[r2SCAN meta-GGA] NbBa₂N₃ (C2/c, #15): bulk elastic modulus = 67 GPa
[Ziman's formula (on r²SCAN's electron-phonon coupling, with PBEsol's spin-orbit correction)] CoLu₂Ge₆ (Amm2, #38): temperature coefficient of the phonon-limited resistivity at 300 K (r2SCAN, with any spin-orbit correction) = 0.354 % per K
[r²SCAN+U] Mo₂CaO₄ (Fd3̄m, #227): volume = 14 Å3/atom
[r²SCANh] LaRhO3 (Pnma): ε(0) = 18
[r²SCAN+rVV10] InSbTe2 (R-3m), (10-17) surface: surface formation energy = 0.4 J/m^2
[Boltzmann equation in r²SCAN] hexagonal GaInO₃: fraction of the phonon thermal conductivity carried by interband tunneling at 300 K (r2SCAN BTE) = 1.21 %, lattice thermal conductivity anisotropy ratio κ_max/κ_min at 300 K (BTE, r2SCAN) = 1.09, lowest principal lattice thermal conductivity at 300 K from the phonon Boltzmann equation with r2SCAN force constants = 22.07 W/m-K, mean relative phonon linewidth at 300 K (BTE, r2SCAN) = 1.56 %, Tr(κL)/3 (r2SCAN, T = 300 K) = 23.3 W/m-K
[HSE06 hybrid DFT] In₂Ca₂S₅ (P3̄m1, #164): calculated direct gap Eg^dir = 1.66 eV
[r²SCAN+rVV10] LiSiBO₄ (I4̄, #82): ε(0) = 6
[HSE06 hybrid DFT] scheelite-type CaMoO4 (I41/a): phonon thermal conductivity along a at 300 K from the BTE with HSE06 force constants = 3.00 W/m-K, b-axis lattice thermal conductivity at 300 K (HSE06, phonon BTE) = 3.00 W/m-K, component of the lattice thermal conductivity tensor along c at 300 K (DFT-HSE06, BTE) = 2.67 W/m-K, phonon MFP at 50% of cumulative κL at 300 K from the HSE06 Boltzmann transport equation = 9.2 nm, κL,avg (300 K, isotopically pure, BTE, HSE06) = 2.93 W/m-K, proportion of heat-carrying phonon scattering due to 4-phonon interactions at 300 K (Peierls-Boltzmann equation, HSE06 hybrid functional) = 7.8 %; vs observed: thermal conductivity 3.95 W/(m K) (in the basal plane, 295 K, quoted from Flournoy and Brixner 1965), thermal conductivity 3.8 W/(m K) (tetragonal, along c, 300 K)
[r²SCAN+rVV10] Sc3S2 (R-3m): plasma frequency anisotropy ωp,mid/ωp,max along the principal axes = 0.93, solar absorptance of a flat surface = 45 %, visible light transmittance of a film 10 nm thick = 48 %, Q_LSP (−ε′/ε″) at 633 nm = 0.59, reflectance (633 nm) = 59 %, polarization-dependent reflectance difference (633 nm) = 5 points
[r2SCAN meta-GGA] Ni₅SrAs₃(130) surface (Cmcm, #63), no spin: surface formation energy = 1.2 J/m^2
[HSE06 hybrid DFT] W₂ScCsO₈ (P3̄m1, #164): calculated direct gap Eg^dir = 5.85 eV
[r2SCAN meta-GGA] ZrY₂O₅ (Pnma, #62): crystallographic density Dx = 6.15 g/cc, energy above the convex hull of competing phases = 30 meV/atom, cohesive energy = 7.34 eV atom⁻¹
[an optimally tuned hybrid (PBE-based, with a spin-orbit correction)] Ag2BeSiTe4 (I-4): calculated lowest direct band gap minus fundamental band gap from the optimally tuned hybrid = 0.23 eV
[HSEsol] TlTeS (P1, #1): calculated band-gap energy = 1.3 eV
[HSE06 hybrid DFT] CdGa4Sb4S (R3m): calculated direct gap Eg^dir = 0.71 eV
[r²SCAN's bands fitted to HSE06's (with spin-orbit coupling)] SrAl2SiO3N2 (P212121): E_CBM − E_VBM of the bands used (HSE06+SOC) = 5.29 eV
[r2SCAN meta-GGA] TaY₃O₇ (C222₁, #20): crystallographic density Dx = 6.35 g/cc, energy above the convex hull of competing phases = -12 meV/atom, cohesive energy = 7.37 eV atom⁻¹
[Boltzmann equation in r²SCAN] orthorhombic tritantalum pentanitride: fraction of the phonon thermal conductivity carried by interband tunneling at 300 K (r2SCAN BTE) = 3.00 %, κL,max/κL,min (r2SCAN, 300 K) = 1.5, lowest directional κL at 300 K (r2SCAN) = 11.01 W/m-K, mean phonon Γ/ω (r2SCAN, 300 K) = 1.9 %, isotropic average of the lattice thermal conductivity tensor at 300 K (Boltzmann transport, r2SCAN meta-GGA) = 13.74 W/m-K
[r2SCAN meta-GGA] Sn₂GaLa₅ (I4/mcm, #140): bulk elastic modulus = 43 GPa
[r²SCAN+U] copper(II) orthophosphate (P1̄, #2): r2SCAN+U BTE phonon MFP at 50% thermal conductivity accumulation at 300 K = 22.3 nm, relative weight of four-phonon processes in the scattering of heat-conducting phonons at 300 K (r2SCAN+U Boltzmann transport) = 14.1 %, normalised phonon thermal conductivity κph/κph,bulk at grain size d = 50 nm and T = 300 K (r2SCAN+U) = 62.2 %
[r²SCAN+rVV10] BiSc₂As (P6₃/mmc, #194): magnetic moment = 0.0 Bohr magnetons per atom
[anisotropic Eliashberg theory in r²SCAN] Nb₇SrO₉ (P4/mmm, #123): anisotropic Eliashberg Tc (r2SCAN) = 0.2 K
[r2SCAN meta-GGA] ZnY₄Si₃ (Pmm2, #25): bulk elastic modulus = 84 GPa